Calculations on Zn2GaSbSe2 (Imm2, no. 44) with DFT (r2SCAN) yield an incompressibility of 58 GPa.
Measurements on SnO2 (Pbcn) find a band gap of 3.74 eV (film, optical transmission). With G₀W₀@r²SCAN, we obtain for α-PbO2-type stannic oxide (Pbcn, no. 60) a computed G0W0 band gap used for the scissor correction of the spectrum of 3.60 eV and a computed Eg (G0W0) of 3.60 eV.
With r²SCAN+rVV10, we obtain for Cs4Na2Y2(O2)F10 (Fmmm, no. 69) a computed band gap of 3.01 eV.
Calculations on the (041) surface of CaPb5 (Cmmm) with DFT (r2SCAN) yield a specific surface energy of 0.43 J m⁻².
Experimentally, WO3 (P21/c) has a volume of 13.22 Å³/atom (diffraction). Calculations on tungstic oxide (P6, no. 168) with DFT (r2SCAN) yield a volume of 14.3 Å³ per atom.
With r²SCAN+rVV10, we obtain for tetragonal scheelite bismuth orthovanadate a maximum M2 (longitudinal acoustic mode) of 7.43 10⁻¹⁵ s³/kg, a Brillouin figure (n⁷p²/ρv)_max of 536 10⁻⁹ m² s/kg, a dn_avg/dP of 6.28 10⁻³ per GPa and a highest photoelastic stress coefficient of 21.13 per TPa.
Calculations on Co3Ir (Pm-3m) with DFT (r2SCAN) yield a volume of 12.1 Å³ per atom.
Calculations on a (0 0 1)-oriented ZnSb2 surface (P41212, no. 92) with r²SCAN+rVV10 yield an IP of 4.62 eV.
With Boltzmann equation in PET-MAD, on a structure that the potential relaxed and DFT didn't, we obtain for AgAuGa2Te4 (I-4, no. 82) (temperature: 300) a mean relative phonon linewidth at room temperature (BTE, machine-learning potential) of 13.63 %.
Calculations on Na3TaNb2O6 (P-6m2, no. 187) (temperature: 300) with DFT (r2SCAN) yield a lattice thermal conductivity along the most conductive direction at room temperature (BTE, r2SCAN) of 39.19 W/(m K), an average lattice thermal conductivity κL at room temperature without isotope scattering (Boltzmann transport equation, r2SCAN) of 27.61 W/(m K), a τ_4ph⁻¹/τ_tot⁻¹ for heat-carrying modes (r2SCAN-BTE, T = 300 K) of 6.0 %, a phonon mean free path at 50% cumulative lattice thermal conductivity at room temperature (BTE, r2SCAN) of 43.6 nm, a BTE-calculated LTC along the a axis at room temperature using r2SCAN of 39.19 W/(m K) and a κL along b at room temperature (r2SCAN, phonon BTE) of 39.19 W/(m K).
With DFT (r2SCAN), we obtain for PbMnVO5 (Pbam, no. 55) a formation energy of -2.11 eV/atom.
With r²SCAN+rVV10, we obtain for WMoTe4 (Cm) (temperature: 300) a lattice thermal conductivity along the most conductive direction at room temperature (BTE, r2SCAN) of 17.85 W/(m K), an average lattice thermal conductivity κL at room temperature without isotope scattering (Boltzmann transport equation, r2SCAN) of 11.94 W/(m K), a τ_4ph⁻¹/τ_tot⁻¹ for heat-carrying modes (r2SCAN-BTE, T = 300 K) of 2.9 %, a phonon mean free path at 50% cumulative lattice thermal conductivity at room temperature (BTE, r2SCAN) of 180.0 nm, a BTE-calculated LTC along the a axis at room temperature using r2SCAN of 17.85 W/(m K) and a κL along b at room temperature (r2SCAN, phonon BTE) of 15.24 W/(m K).
With DFT (r2SCAN), we obtain for Ca2Si5N8 (Cc) (temperature: 300) a lattice contribution to the c-axis thermal conductivity at room temperature from Boltzmann transport theory at the r2SCAN level of 7.65 W/(m K) and a r2SCAN lattice thermal conductivity to linear CTE ratio κL/α at room temperature of 2.33 MW/m.
Calculations on InGeSiP (Pmm2) with DFT (r2SCAN) yield a r2SCAN electronic dielectric constant of 11.83.
Calculations on PaAsSe (P4/nmm, no. 129) with r²SCAN+rVV10 yield a magnetic moment of 0.00 μ_B/atom.
Calculations on ZnGa12O19 (R-3, no. 148) (temperature: 300) with DFT (r2SCAN) yield a lattice thermal conductivity along the most conductive direction at room temperature (BTE, r2SCAN) of 7.28 W/(m K), an average lattice thermal conductivity κL at room temperature without isotope scattering (Boltzmann transport equation, r2SCAN) of 7.05 W/(m K), a τ_4ph⁻¹/τ_tot⁻¹ for heat-carrying modes (r2SCAN-BTE, T = 300 K) of 14.6 %, a phonon mean free path at 50% cumulative lattice thermal conductivity at room temperature (BTE, r2SCAN) of 64.2 nm, a BTE-calculated LTC along the a axis at room temperature using r2SCAN of 6.89 W/(m K) and a κL along b at room temperature (r2SCAN, phonon BTE) of 6.89 W/(m K).